First-principles data

| Crystal | Symmetry | System | Method | Remark | Theoretical band gap [eV] | experiment |
|---|---|---|---|---|---|---|
| Al3GaN2AsP | Cm, monoclinic | - | r2SCAN+SOC | - | 0.00 | - |
| Ru8Ga | I4/mmm | on the lattice of Cu8Ga | PBEsol | - | 0.00 | - |
| BaMgAsBr | P4/nmm | +1% biaxial strain in the (110) plane | DD-r2SCANH+SOC | - | 2.35 | - |
| KGaSiSeS3 | P1, triclinic | - | HSE06 | - | 4.14 | - |
| MgGa2SiN4 | I-42m, tetragonal | - | DD-r2SCANH | - | 4.94 | - |
| Au2CuSbSe4 | I-42m | - | AM05 | - | 0.00 | - |
| Cu3PSe4 | P-43m | +0.5% biaxial strain in the (001) plane | HSE06 | doubtful | 0.32 | Cu3PSe4 (Pmn21): optical gap 1.4 eV (at room temperature, by diffuse reflectance, on a powder) |
| Ta3Cr | P4/mmm, tetragonal | +1% biaxial strain in the (100) plane | r2SCAN+SOC | - | 0.00 | - |
| Na2InRhCl6 | R3 | - | DD-r2SCANH | - | 4.23 | - |
| SrLa2TiO6 | C2/m, monoclinic | - | B3PW91 | - | 4.94 | - |
| ordered Hf0.5Ti0.5Se2 | P2/m, monoclinic | at 2 GPa | HSE06+D3(BJ) | - | 0.00 | - |
| HfPdAuGa | F-43m, cubic | - | HSE06 | - | 0.00 | - |
| NiAs-type ScTe | P6_3/mmc, hexagonal | -1% uniaxial strain along [1-100] | HSE06 | - | 0.00 | - |
| HfPt2S4Se2 | P-3m1, trigonal | on the lattice of HfSn2S4Se2 | HSE06 | - | 1.63 | - |
| CoRh2Pt | I-4m2, tetragonal | - | rMS-RPBEl | - | 0.00 | - |
| Ga6P3SbAs2 | Cm, monoclinic | - | HSEsol | - | 0.94 | - |